DFT results

As measured, unstrained DyTaO4 (P2/c) has a volume of 12.36 Å³/atom (diffraction). With DFT (PBEsol), we obtain for M'-type DyTaO<sub>4</sub> ((010)-plane biaxial strain: -1%) a volume of 12.1 Å³/atom.